1. KBeSb (potassium beryllium antimonide) (space group P6<sub>3</sub>/mmc, hexagonal): PET-OMAD-S+D3(BJ) (machine-learned potential) volume 25.3 Å³/atom
2. Ag3NbS2TeSe (space group Cm): r2SCAN volume 29.3 Å³/atom
3. Pt<sub>6</sub>InGe (platinum indium germanide) (space group P4/mmm, tetragonal): HISS+SOC volume 15.3 Å³/atom
4. Lu<sub>2</sub>Sc<sub>2</sub>S<sub>4</sub>Br<sub>3</sub>Cl (space group Fmm2, orthorhombic): SCAN+rVV10 (remark: doubtful: the cell isn't fully relaxed) volume 25.8 Å³/atom
5. HfSSe (space group P21/m): rVV10 volume 24.4 Å³/atom
6. intermetallic MnMoAl (space group P4/nmm, tetragonal): r2SCAN volume 13.5 Å³/atom
7. CsNaMg<sub>2</sub>P<sub>2</sub> (cesium sodium magnesium phosphide) (space group P4mm, tetragonal): PBEsol volume 26.4 Å³/atom
8. ordered In<sub>0.5</sub>Al<sub>0.5</sub>Se (space group Cc, monoclinic): LDA volume 24.6 Å³/atom
9. Pb<sub>7</sub>Se<sub>5</sub>Te<sub>2</sub> (space group R-3m, rhombohedral): PBEsol volume 29.8 Å³/atom
10. intermetallic Mn<sub>3</sub>Pt<sub>2</sub> (space group P4/mmm, tetragonal), +2% uniaxial strain along [100]: PBEsol (remark: not the ground state; doubtful) volume 13.7 Å³/atom
11. HgZn<sub>3</sub>SeTe<sub>3</sub> (space group R3m, rhombohedral): SevenNet-l3i5 (machine-learned potential) volume 29.8 Å³/atom
12. intermetallic Ta<sub>5</sub>W<sub>3</sub> (space group P4/mmm, tetragonal): HSE12 volume 17.1 Å³/atom
13. Sc<sub>3</sub>SbGa<sub>4</sub>O<sub>12</sub> (space group P2, monoclinic): MACE-MPA-0+D3(BJ) (machine-learned potential) volume 12.1 Å³/atom
14. half-Heusler HfPdSn (space group F-43m, cubic): PET-OMat-S (machine-learned potential) volume 21.4 Å³/atom; vs measured: volume 20.83 Å³/atom (diffraction)
15. ZrSiC<sub>2</sub> (space group P3m1, trigonal): LDA volume 13.0 Å³/atom
16. SrSnP (strontium tin phosphide) (space group P2<sub>1</sub>/m, monoclinic): MACE-MPA-0 (machine-learned potential) volume 28.5 Å³/atom
17. PtNiSi (platinum nickel silicide) (space group P3m1, trigonal): AM05 volume 13.1 Å³/atom
18. Y<sub>2</sub>CuZnSb<sub>2</sub>O<sub>2</sub> (space group P-4m2, tetragonal): BEEF-vdW volume 19.7 Å³/atom
19. intermetallic TaRh (space group Pnma, orthorhombic): r2SCAN volume 15.9 Å³/atom
20. In2Ga2PSbAsN (space group Pm): PBEsol volume 22.4 Å³/atom
21. YPd (space group Cmcm): vdW-DF-cx volume 21.6 Å³/atom
22. ordered In<sub>0.75</sub>Ga<sub>0.25</sub> (space group Pm-3m, cubic): LDA volume 22.8 Å³/atom
23. strontium tin oxide (space group Imma, orthorhombic): r2SCAN+D3(BJ) volume 13.1 Å³/atom; vs measured: SrSnO3 (Pnma): volume 13.07 Å³/atom (diffraction)
24. PbCd<sub>2</sub>SSe<sub>2</sub> (space group P3m1, trigonal): LDA volume 22.7 Å³/atom
25. Rb<sub>2</sub>ZnCdOSe<sub>2</sub> (space group Cm, monoclinic): SevenNet-l3i5 (machine-learned potential) volume 27.0 Å³/atom
26. CaO2 (space group Cmcm): HSE06 volume 14.3 Å³/atom
27. PbS2 (space group I4/mcm): r2SCAN+SOC volume 23.8 Å³/atom
28. delta′-niobium(III) nitride (space group P6<sub>3</sub>/mmc, hexagonal), -0.8% uniaxial strain along [0001]: PBEsol volume 10.4 Å³/atom; vs measured: unstrained NbN (P63/mmc): volume 10.55 Å³/atom (diffraction)
29. MgCu<sub>2</sub>InGaS<sub>5</sub> (space group Cm, monoclinic): HSE06 volume 20.7 Å³/atom
30. CdSnO3 (space group P21/m): r2SCAN+D3(BJ) volume 14.9 Å³/atom
31. SrSb<sub>2</sub>HfO<sub>6</sub> (space group R3, rhombohedral): HISS (remark: doubtful) volume 18.2 Å³/atom
32. barium yttrium oxide (space group Fd-3m, cubic): LDA volume 16.9 Å³/atom